crystal & space group & case & observed & functional & remark & result \\
\hline
Mo$_{4}$C$_{3}$ (molybdenum carbide) & No. 166 & - & - & r2SCAN meta-GGA & - & electronic density of states near the Fermi level (within about 0.4 eV) 0.539 states/eV per atom \\
ordered Cs$_{0.5}$Rb$_{1.5}$PtBiSb & No. 8 & 2 + 2 superlattice & - & HSE06 hybrid DFT & - & volume 38.5 Å³ per atom \\
intermetallic MgNd$_{2}$CoCd & No. 123 & - & - & r2SCAN meta-GGA & doubtful: the cell isn't fully relaxed & net magnetization 1.36 μB/atom \\
hexagonal Ti$_{3}$Sn & - & - & - & PBEsol+DMFT & - & maximum long-time d-shell magnetic moment in the paramagnetic phase 0.254 Bohr magnetons; maximum equal-time d-shell moment 1.692 Bohr magnetons; quasiparticle mass enhancement 1.293 \\
BaSrNi2Zn2Si4 & C222 & - & - & r2SCAN+rVV10 & - & ΔH$_{f}$ -0.38 eV/atom \\
intermetallic CrRu$_{2}$ZnGa & No. 123 & 1 + 1 superlattice & - & AM05 & doubtful: it includes the strain energy of another functional's geometry & ΔH$_{f}$ -0.04 eV/atom \\
CaCu2Sn2 & C2/m & - & - & optB88-vdW & doubtful: it includes the strain energy of another functional's geometry & ΔH$_{f}$ -0.25 eV/atom \\
NaCuMnTeSe & P3m1 & 2 + 2 superlattice & - & HSE06 hybrid DFT & - & maximum local spin moment 4.477 Bohr magnetons \\
Hf$_{2}$ZrTaW$_{4}$Si$_{4}$ & No. 38 & 1 + 1 superlattice & - & PET-OMat-S (machine-learned potential) & - & volume 16.1 Å³ per atom \\
HfZrZnN & Amm2 & 1 + 1 superlattice & - & DFT-LDA & doubtful: it includes the strain energy of another functional's geometry & ΔH$_{f}$ -1.38 eV/atom \\
intermetallic Zr$_{8}$FeNiCo$_{2}$ & No. 89 & 1 + 1 superlattice & - & r2SCAN meta-GGA & - & volume 18.4 Å³ per atom \\
Zr$_{2}$Si (zirconium silicide) & No. 129 & - & - & WC & - & electronic density of states near the Fermi level (within about 0.4 eV) 0.726 states/eV per atom \\
TaTe$_{2}$ (tantalum telluride) & No. 187 & - & TaTe2 (C2/m): volume 26.32 Å³/atom (diffraction) & rVV10 & - & volume 28.0 Å³ per atom \\
NbS$_{2}$ (niobium sulfide) & No. 166 & - & - & r2SCAN+D3(BJ) & - & volume 19.7 Å³ per atom \\
MoCo2Ga & I4/mmm & - & - & DFT (PBEsol) & - & volume 12.1 Å³ per atom \\
CaAu2Sn2 & C2/m & - & - & HSE06 hybrid DFT & - & calculated band gap 0.00 eV \\
Ca3 S4 Se1 Sr3 Te1 & P1, No. 1 & 1/1 superlattice & - & PET-OMat-S (machine-learned potential) & - & VRH shear modulus G 30.62 GPa; VRH Young's modulus 75.19 GPa; maximum phonon frequency at Γ (simulation cell) 246.1 cm^-1; Poisson's ratio (Hill) 0.228; longitudinal sound velocity v$_{l}$ (polycrystalline) 4.922 km s⁻¹; S-wave velocity of the polycrystalline material 2.923 km s⁻¹ \\
intermetallic ZrTaV$_{4}$ & No. 216 & 1 + 1 superlattice & - & vdW-DF2 & - & electronic density of states near the Fermi level (within about 0.4 eV) 1.744 states/eV per atom; VRH shear modulus G 16.72 GPa; VRH Young's modulus 48.40 GPa; maximum phonon frequency at Γ (simulation cell) 297.8 cm^-1; Poisson's ratio (Hill) 0.448; longitudinal sound velocity v$_{l}$ (polycrystalline) 4.727 km s⁻¹ \\
Mg$_{2}$Zn$_{4}$S$_{4}$TeSe & No. 8 & - & - & r2SCAN meta-GGA & - & calculated band gap 1.53 eV \\
Zn2HfSnO6 & R3 & 1 + 1 superlattice & - & SevenNet-0+D3(BJ) (machine-learned potential) & - & Debye temperature from elastic constants 449.7 K \\
Sr$_{2}$Au$_{3}$Al$_{4}$As (strontium gold aluminum arsenide) & No. 115 & - & - & r2SCAN meta-GGA & - & electronic density of states near the Fermi level (within about 0.4 eV) 0.409 states/eV per atom \\
ordered CaPb$_{2}$Te$_{1.5}$Se$_{1.5}$ & No. 59 & 2 + 2 superlattice & - & r2SCAN meta-GGA & - & calculated band gap 1.18 eV \\
Cr3Mo3Si2 & R32 & 1 + 1 superlattice & - & mBEEF & - & volume 12.7 Å³ per atom \\
ordered Hf$_{0.25}$Zr$_{0.25}$Ti$_{0.5}$Te$_{2}$ & No. 10 & 1 + 1 superlattice & - & rev-vdW-DF2 & - & electronic density of states near the Fermi level (within about 0.4 eV) 0.450 states/eV per atom \\
CuInSeS & No. 25 & 3 + 3 superlattice & - & DFT (PBEsol) & - & VRH shear modulus G 24.18 GPa; VRH Young's modulus 64.97 GPa; Poisson's ratio (Hill) 0.343; longitudinal sound velocity v$_{l}$ (polycrystalline) 4.344 km s⁻¹; S-wave velocity of the polycrystalline material 2.122 km s⁻¹; Debye temperature from elastic constants 251.8 K \\
Hg2 Mg1 S1 Se4 Te1 Zn3 & Cm, No. 8 & 1/1 superlattice & - & HSE06 hybrid DFT & - & density 5.834 g cm⁻³; average nearest-neighbor distance 2.503 Å; lattice constant a 21.74 Å; b 4.168 Å; unit-cell edge length c 6.894 Å; conventional unit-cell parameter β 90.16 deg \\
Sc4RuCu2Ga & R-3m & - & - & DFT (PBEsol) & - & ΔH$_{f}$ -0.48 eV/atom \\
intermetallic Ni$_{6}$MnBi & No. 166 & 2 + 2 superlattice & - & r2SCAN meta-GGA & doubtful: it includes the strain energy of another functional's geometry & ΔH$_{f}$ 0.03 eV/atom \\
YNi2B2C & I4/mmm & - & band gap 0 eV (a metal, no gap) & HISS+SOC & - & calculated band gap 0.00 eV \\
Zn$_{2}$VSe$_{2}$S$_{2}$ & No. 81 & 2 + 2 superlattice & - & PBEsol+SOC & - & net magnetization 0.14 μB/atom \\
Ni4InSb & F-43m & - & - & vdW-DF-cx & doubtful: the average over energy may be far from the value at the Fermi level itself, and can even change the other way & electronic density of states near the Fermi level (within about 0.4 eV) 0.873 states/eV per atom \\
intermetallic OsRuAl$_{4}$ & No. 26 & 1 + 1 superlattice & - & revTPSS & doubtful: it includes the strain energy of another functional's geometry & ΔH$_{f}$ -0.51 eV/atom \\